First-principles data

Compound & Space group & Case & Functional & Calculated E_gap [eV] & experiment \\
\hline
tetragonal Br2Li4Se2Sr & P4/mmm, #123 & - & PBEsol+SOC & 2.53 & - \\
tetragonal MgIn3 intermetallic & P4/mmm, #123 & initial space group P4/mmm & DFT (PBEsol) & 0.00 & - \\
MnNiF4 & Cmmm & - & r2SCAN meta-GGA & 1.73 & - \\
monoclinic ordered Ga0.5In0.5N & C2/m, #12 & - & HSE06 hybrid DFT & 1.52 & Ga0.5In0.5N (alloy, wurtzite, P63mc): band gap 1.75 eV (film, 295 K, optical absorption) \\
PtTeSe & P3m1 & - & DFT (PBEsol) & 0.00 & - \\
cubic O3SrTi & - & (111) biaxial strain, ε = -3% & PBE0 & 3.98 & unstrained O3SrTi (perovskite, Pm-3m): band gap 3.3 eV \\
hexagonal nickel molybdenum phosphide (NiMoP2) & P63/mmc, #194 & uniaxial [0001] strain of +2.4% & DFT (PBE) & 0.00 & - \\
rhombohedral ordered Sc0.5In0.5N & R-3m, #166 & external pressure of 2 GPa & HSE06 hybrid DFT & 3.13 & - \\
cubic diamond (C) & - & - & PBE0 & 6.10 & band gap 5.5 eV (diamond, bulk) \\
ZnPtF6 & R-3 & -0.5% uniaxial strain along [11-20] & HSE06@PBE & 4.34 & - \\
TaSi3C4 & P3m1 & - & revTPSS & 0.00 & - \\
β-quartz O2Si & - & - & PW91 & 5.61 & O2Si (α-quartz, P3121): band gap 8.9 eV \\